When B2NP (P-4m2, No. 115) (+4.5% uniaxial strain along [001]) is calculated with PBEsol, the transverse sound velocity v_t of the polycrystalline aggregate is 8.057 km/s and the elastic Debye temperature θ_D is 1271 K. When lanthanum sulfide (P-3m1, No. 164) is calculated with PET-OMAD-S (machine-learned potential), the bulk modulus B is 55 GPa. When NbMoCSi (P3m1) is calculated with r2SCAN, the E_form is -0.21 eV/atom. When ordered Cd0.5Mg0.5Se (P3m1, No. 156) is calculated with PET-OMAD-S (machine-learned potential), the bulk modulus B is 47 GPa. When CsCl-type RhY is calculated with PBEsol, the average volume per atom is 19.3 Å³ per atom. When it is measured, the volume is 19.77 Å³/atom (diffraction). We ran PBEsol on GaInBP3 (P3m1, No. 156) and found that its isotropic shear modulus μ (Hill approximation) is 46.98 GPa, its isotropic Young's modulus in the Voigt–Reuss–Hill (VRH) scheme is 119.5 GPa, its elastic modulus C11 is 137.7 GPa, its elastic modulus C12 is 55.61 GPa and its elastic modulus C13 is 48.71 GPa. When Sc2AlN3 (I4/mmm) is calculated with optB88-vdW (remark: doubtful: it includes the strain energy of another functional's geometry), the E_form is -1.90 eV/atom. When rutile zinc fluoride (P42/mnm, No. 136) (at 3 GPa) is calculated with PBEsol, the frequency of the lowest Γ-point optical mode (negative values denote imaginary frequencies) is 36.99 cm^-1, the κ_l,avg (300 K) is 6.428 W/(m K), the κ_L (⊥ c, 300 K) is 5.751 W/(m K), the c-axis κ_lat at room temperature is 7.780 W/(m K) and the mean κ_lat of the monoisotopic crystal at room temperature is 6.482 W/(m K). We ran HSE06 on hexagonal diamond Si (P63/mmc) (at 8 GPa) and found that its calculated energy band gap is 0.82 eV. When Si (4-layer polytype, P63/mmc) at ambient pressure is measured, the band gap is 1.2 eV (optical transmission). When sodium (Im-3m, No. 229) is calculated with PBEsol (remark: doubtful), the average volume per atom is 36.4 Å³ per atom. As measured, it has a volume of 37.71 Å³/atom (5 K, diffraction). We ran PBEsol on NaCl-type rubidium hydride and found that its ν (Hill average) is 0.205, its speed of sound (longitudinal, polycrystalline) is 2.983 km/s, its transverse sound velocity v_t of the polycrystalline aggregate is 1.817 km/s and its elastic Debye temperature θ_D is 201.7 K. We ran r2SCAN on Si4Ge3C (P-43m) and found that its calculated energy band gap is 0.00 eV.